At the rev-vdW-DF2 level, a sheet of CuSnO2 (P4mm) (2 layers) (remark: doubtful) shows a work function Φ of 5.4 eV. According to HSE03, the (100) surface plane of Mg₄CdS₅ (I-4m2) (6.0 Å thick layer) has a computed band gap of 3.4 eV. According to PBE0@PBE, the (010) surface plane of Mg₃CdO₄ (C2/m) (7.7 Å thick layer) has a computed minimum direct band gap of 2.994 eV. At the revTPSS level, a neutral missing Nb atom (v_Nb) in B-Nb₂O₅ (C2/c) (28-atom simulation cell, O-rich chemical potentials) (remark: doubtful: it includes the strain energy of another functional's geometry) shows a formation energy of 7.4 eV. At the LDA level, the (11-20) surface plane of PbSnSTe (R3m) (4.4 Å thick layer) shows a surface formation energy of 0.3 J/m^2. According to Stillinger-Weber (force field), CdHgSTe (P3m1) has a C44 of 19.69 GPa, a νH of 0.322, a longitudinal wave speed cL in a polycrystal of 3.415 km s⁻¹, a speed of sound (shear waves, polycrystal) of 1.751 km s⁻¹ and a Debye characteristic temperature from elastic data of 189.8 K. At the PBEsol level, HfTiO₄ (P2₁/m) shows a heat of formation of -3.4 eV per atom. Measurements on HfTiO4 (orthorhombic alpha-PbO2 type, disordered, Pbcn) find a formation enthalpy of -2034 kJ/mol (powder, 298 K, oxide-melt solution calorimetry with tabulated oxide enthalpies). At the HSE06 level, the (100) surface of Mg6SiSnGe (Imm2) (9.2 Å film) shows a computed band gap of 0.9 eV. According to revPBE+D3, a neutral interstitial Li atom (Liᵢ) in Ge₂SiN₄ (Cc) (28-atom supercell) has a computed maximum bandgap in the neighbourhood of the Fermi energy of 2.548 eV and a computed HOMO-LUMO gap of 0.000 eV. At the PBEsol level, Zn at the Al position (Zn_Al) in GaAlP₂ (I-42d) (1 out of 8) shows an a-axis length of 5.434 Å, a c lattice constant of 10.96 Å, a mean distance between the dopant and its 4 nearest neighbours of 2.347 Å and a per-atom volume change ΔV/V0 of -0.351 %. At the PBEsol level, a (111) film of SrBi3 (about 12 Å thick, with P for the outermost Bi) (remark: doubtful) shows a N(E) within ~0.2 eV of EF of 0.532 states/eV per atom. According to PBEsol, YSc2N3 (Immm) has an a-axis length of 3.247 Å, a unit-cell parameter b of 4.627 Å, a c lattice constant of 9.768 Å, a theoretical density of 4.997 g cm⁻³, a mean nearest-neighbor separation of 2.254 Å and a closest atom–atom distance of 2.225 Å.